Calculated properties

| Formula | Space group | Case | Functional | Remark | Volume [Å³ per atom] | measured |
|---|---|---|---|---|---|---|
| Cd3Mg3Se2Te4 | Cm | - | r2SCAN | - | 32.2 | - |
| MnCo2Ge | Fm-3m | - | SevenNet-l3i5 (machine-learned potential) | - | 11.8 | - |
| B1 indium phosphide | - | - | HSE06 | - | 20.5 | InP (F-43m): volume 25.03 Å³/atom (diffraction) |
| HfW2N | P4/nmm | - | r2SCAN | - | 13.9 | - |
| CdHgZn3S5 | R3m | - | PBEsol | - | 21.5 | - |
| KSmSe2 | R-3m | - | PBEsol | - | 29.6 | - |
| Sr9Te2SeC9 | P-62m | - | r2SCAN | - | 23.8 | - |
| C20H12As4S4 | C2/c | - | PET-MAD-S 1.6+D3(BJ) (machine-learned potential) | - | 13.6 | - |
| Ni2SiO4 | Fd-3m | at 5 GPa | MACE-MPA-0 (machine-learned potential) | - | 9.5 | Ni2SiO4 (Fd-3m) at ambient pressure: volume 9.30 Å³/atom (296 K, diffraction) |
| C2H6Cl5TaSe | Cmc21 | - | rVV10 | - | 17.0 | - |
| Bi5SbS4Te5 | P3m1 | (0001) plane strained biaxially by +1% | r2SCAN+D3(BJ) | - | 30.6 | - |
| NaBaLaBr6 | P3 | - | PBEsol | - | 29.6 | - |
| Cu2CdGeSeS3 | P1 | P1 site ordering, fraction of unlike pairs = 67% | HSE06 | - | 21.0 | - |
| V2RhCo | P4/mmm | - | r2SCAN | - | 12.4 | - |
| NaSrTiBiO6 | F-43m | - | WC | - | 13.2 | - |
| Ga5AsSe4 | Immm | - | r2SCAN | - | 20.0 | - |
| BaAgNiAl5 | C2/m | - | PBEsol | - | 19.1 | - |
| VAsSiO | Pmma | - | PBEsol | - | 13.4 | - |
| Cu2Ga2STe3 | P1 | P1 site ordering, fraction of unlike pairs = 50% | r2SCAN | - | 24.9 | - |
| PtNiSi2 | Pm | (001) plane strained biaxially by -1.6% | r2SCAN | - | 13.3 | - |
| MoZn12 | Im-3 | - | r2SCAN | - | 15.1 | - |
| Ga6AlN3As4 | R3m | - | PET-OMat-S (machine-learned potential) | - | 18.2 | - |
| VCrPt6 | P-6m2 | - | PBEsol | - | 14.4 | - |
| CuSiO3 | Pmma | -0.8% biaxial strain in the (001) plane | r2SCAN+D3(BJ) | not the ground state | 11.1 | unstrained CuSiO3 (R-3): volume 15.50 Å³/atom (diffraction) |